* bismuth indium telluride (BiInTe3) (P3m1): r2SCAN+rVV10 crystal density 6.45 g/cc, energy relative to the most stable decomposition products 30 meV/atom, E_coh 2.85 eV per atom
* Ba2BiCrO6 (Fm-3m): r2SCAN+rVV10 crystal density 7.64 g/cc, energy relative to the most stable decomposition products 132 meV/atom, E_coh 5.12 eV per atom, DOS at the Fermi level 0.02 per eV per atom
* cesium gold sulfide (CsAu3S2) (P-3m1): hybrid DFT (HSE06) calculated minimum vertical gap between the valence and conduction bands 3.43 eV, crystal density 6.59 g/cc, energy relative to the most stable decomposition products -44 meV/atom
* manganese sulfide (MnS) (P63/mmc): DFT (r2SCAN) crystal density 4.15 g/cc, energy relative to the most stable decomposition products 232 meV/atom, E_coh 3.98 eV per atom [lab value: MnS (Fm-3m): cohesive energy = 773 kJ/mol (heats of formation); MnS (α, cubic, Fm-3m): density = 4 g/cm³ (298 K)]
* Ca2FeMoO6 (R3): DFT (r2SCAN) average volume per atom 11.5 Å³ per atom [lab value: Ca2FeMoO6 (P21/c): volume = 11.52 Å³/atom (diffraction)]
* C15 LuRh2: DFT (r2SCAN) average volume per atom 17.0 Å³ per atom [lab value: volume = 16.99 Å³/atom (diffraction)]
* barium gadolinium tungsten oxide (Ba2GdWO6) (R-3): r2SCAN+U average volume per atom 15.2 Å³ per atom
* antimony trioxide (Sb2O3) (P-3m1): DFT-PBE formation energy from the elements -1.26 eV per atom [lab value: Sb2O3 (β, cubic, Fd-3m): formation enthalpy = -721 kJ/mol, or -1.49 eV/atom]
* Cr2OF5 (Fdd2): r2SCAN+rVV10 largest local moment 2.04 Bohr magnetons, μ0M 0.58 T, E(lowest non-FM order) − E(FM) 3 meV per magnetic atom
* TaNb4MoSn2 (P-4m2): r2SCAN+rVV10 formation energy from the elements -0.22 eV per atom
* ThCr2Si2-type BaPd2As2: DFT-PBE net spin moment 0.00 μB per atom
* Cs3Rb(O2)2 (C2): hybrid DFT (HSE06) calculated minimum vertical gap between the valence and conduction bands 3.33 eV
* sodium titanium vanadium oxide (NaTi2VO6) (Cmcm): r2SCAN+rVV10 calculated band gap 0.75 eV
* chromium diphosphide (CrP2) (C2/m): DFT (r2SCAN) average volume per atom 12.5 Å³ per atom
* scandium rhodium boride (ScRh3B) (Pm-3m), (100) surface plane: DFT (r2SCAN) γ_surf 2.23 J/m²
* NpF5 (I4/m): DFT (r2SCAN) crystal density 5.77 g/cc, energy relative to the most stable decomposition products 9 meV/atom, E_coh 5.04 eV per atom
* potassium lithium telluride (K2Li4Te3) (P4/nmm): DFT (r2SCAN) calculated band gap 3.02 eV
* BiPoF (P-3m1): hybrid DFT (HSE06) calculated minimum vertical gap between the valence and conduction bands 0.53 eV
* Mn2V2O7 (Fdd2): DFT (r2SCAN) net spin moment 0.00 μB per atom
* rubidium lithium antimonide (RbLi2Sb) (Fm-3m): DFT (r2SCAN) average volume per atom 25.4 Å³ per atom
* cesium potassium iron oxide (CsK2FeO4) (I-42m): r2SCAN+U crystal density 3.41 g/cc
* uranium manganese iron germanide (U2Mn3FeGe4) (C2): DFT (r2SCAN) largest local moment 3.50 Bohr magnetons, μ0M 0.00 T, absolute value of the spin polarization at EF 0.0 %, E(lowest non-FM order) − E(FM) -72 meV per magnetic atom
* neodymium thorium oxide (Nd2Th3O9) (I-4m2): DFT (r2SCAN) average volume per atom 15.8 Å³ per atom
* La3Ni7B2 (R-3m): DFT (r2SCAN) net spin moment 0.00 μB per atom